DyFe2Ge2 (I4/mmm): theory against experiment

Lattice constant a: lab: 3.957 Å (diffraction) | calculated: PBE 4.001 Å
Net moment: lab: 2.04 μB (saturation moment per atom, in a saturating field, along c, 2 K, SQUID magnetisation at 55 kOe) | calculated: PBE 1.245 μB/atom
Band gap: lab: 0 eV (metallic, no gap) | calculated: PBE 0.00 eV
Volume: lab: 16.36 Å³/atom (diffraction) | calculated: r2SCAN 16.58 Å³/atom; PBE 16.23 Å³/atom
Lattice constant c: lab: 10.449 Å (diffraction) | calculated: PBE 10.14 Å